Simulation summary

Crystal  Symmetry  System  measured  Theory  Result
distrontium cuprate  Immm  -  volume = 14.54 Å³/atom (diffraction)  MACE-MPA-0 (machine-learned potential)  volume per atom 15 Å^3/atom
manganese selenide  I-4m2  ε_biax = -3.6% in the (110) plane  -  PBE  net spin moment 0.0 μ_B/atom
α-quartz silica  -  ε_biax = -1.5% in the (0001) plane  unstrained SiO2 (quartz, P3121): band gap = 9.0 eV (approximate)  HSEsol  calculated VBM–CBM gap 7.7 eV
ordered BaTi0.5Zr0.5O3  P4/mmm  -  -  r2SCAN  B_0 169 GPa